{"compound": "LaYH4 (lanthanum yttrium hydride)", "space_group": "P4/mmm", "system": "1 + 1 superlattice", "method": "DFT-LDA", "E_form [eV atom⁻¹]": -0.81}
{"compound": "3R-NbSe2", "method": "GFN1-xTB (tight binding)", "remark": "doubtful: it relaxed to a cell whose proportions differ from the given one's by over 8%", "density of electronic states g(E) within roughly 0.2 eV on either side of the Fermi level [states/eV per atom]": 1.500, "mean magnitude of the group velocity on the Fermi surface [10⁵ m/s]": 1.227}
{"compound": "ordered Mg0.75Hg0.25S", "space_group": "P-43m", "system": "-0.75% uniaxial strain along [001]", "method": "DD-r2SCANH", "theoretical band-gap energy [eV]": 3.54}
{"compound": "ordered Ta0.5Nb0.5", "space_group": "Cmmm", "method": "DFT-LDA", "atomic volume [Å^3/atom]": 17.1}
{"compound": "BrClNb", "space_group": "P3m1", "system": "on the lattice of VBrCl", "method": "DFT-LDA", "remark": "doubtful: a missing or small moment may come from starting with too little spin, or none; without LO-TO splitting", "highest phonon wavenumber at q = 0 (without LO–TO splitting) [1/cm]": 270}
{"compound": "Al3As2BP2", "space_group": "Fmm2", "method": "RPA@r2SCAN", "formation energy referenced to the P-4m2 phases of B2AsP and Al2AsP [meV atom⁻¹]": 111.9}
{"compound": "FeCoS2 (iron cobalt sulfide)", "space_group": "P-4m2", "method": "HISS", "theoretical band-gap energy [eV]": 0.00}
{"compound": "TlInRuH6 (thallium indium ruthenium hydride)", "space_group": "P312", "method": "HSE06 hybrid DFT", "elastic constant C33 [GPa]": 51.57, "elastic constant C44 [GPa]": 12.48, "ν_VRH": 0.315, "longitudinal sound speed in the polycrystalline material [km s⁻¹]": 3.343, "aggregate shear-wave velocity VS [km s⁻¹]": 1.736, "Debye temperature from elastic constants [K]": 247.4}
{"compound": "In3P2Sb", "space_group": "P-4m2", "method": "HSE06 hybrid DFT", "remark": "without LO-TO splitting", "highest phonon wavenumber at q = 0 (without LO–TO splitting) [1/cm]": 318, "measured": "In3P2Sb (alloy, F-43m): highest zone-centre phonon = 295 cm⁻¹ (film, room-temperature Raman scattering)"}
{"compound": "BeGaAlSe4 (beryllium gallium aluminum selenide)", "space_group": "I-4", "method": "HSE06 hybrid DFT", "theoretical band-gap energy [eV]": 2.80}
{"compound": "RbLiGa2S4", "space_group": "I-4", "method": "r2SCAN meta-GGA", "E_form [eV atom⁻¹]": -1.11}
{"compound": "As3PTe6", "space_group": "Pm", "method": "rVV10", "atomic volume [Å^3/atom]": 29.6}
{"compound": "LiTaIrIn", "space_group": "F-43m", "method": "DFT (PBEsol)", "bulk modulus [GPa]": 179}
{"compound": "Ti3VC2Sn2", "space_group": "P3m1", "method": "r2SCAN meta-GGA", "ρab (phonon-limited, 300 K) [micro-ohm cm]": 17.13, "ρc (phonon-limited, 300 K) [micro-ohm cm]": 73.17, "electron-phonon coupling strength λ": 0.375, "mean free path le of conduction electrons at room temperature [nm]": 6.429}
{"compound": "LiFeF6 (lithium iron fluoride)", "space_group": "R-3", "method": "PET-OMat-S (machine-learned potential)", "elastic constant C44 [GPa]": 17.23, "ν_VRH": 0.199, "longitudinal sound speed in the polycrystalline material [km s⁻¹]": 3.845, "aggregate shear-wave velocity VS [km s⁻¹]": 2.358, "Debye temperature from elastic constants [K]": 334.9}
{"compound": "LiFeBr4", "space_group": "I-4", "method": "r2SCAN0", "theoretical band-gap energy [eV]": 4.23}
{"compound": "Ca2CdSTe2", "space_group": "Immm", "method": "optB88-vdW", "theoretical Eg (direct) [eV]": 1.465}
{"compound": "GaAl2PAs2", "space_group": "I-4m2", "method": "PET-OMat-S (machine-learned potential)", "remark": "without LO-TO splitting", "highest phonon wavenumber at q = 0 (without LO–TO splitting) [1/cm]": 406}
{"compound": "C15 NbCr2", "space_group": "Fd-3m", "system": "-1.2% uniaxial strain along [110]", "method": "r2SCAN meta-GGA", "theoretical band-gap energy [eV]": 0.00}
{"compound": "AsClSe", "space_group": "P21/m", "method": "MACE-MPA-0+D3(BJ) (machine-learned potential)", "lowest zone-centre optic mode frequency (negative when imaginary) [1/cm]": 52.43}
{"compound": "Br3ClNaOV", "space_group": "P1", "method": "r2SCAN+rVV10", "lowest zone-centre optic mode frequency (negative when imaginary) [1/cm]": 25.20}
{"compound": "CdHfN2", "space_group": "R-3m", "method": "r2SCAN meta-GGA", "atomic volume [Å^3/atom]": 12.7}
{"compound": "Ca-Zr-Bi compound CaZrBi2", "space_group": "R-3m", "method": "HSE06 hybrid DFT", "E_form [eV atom⁻¹]": -0.70}
{"compound": "BCK", "space_group": "P-6m2", "method": "r2SCAN meta-GGA", "electron band mass [m₀]": 0.21}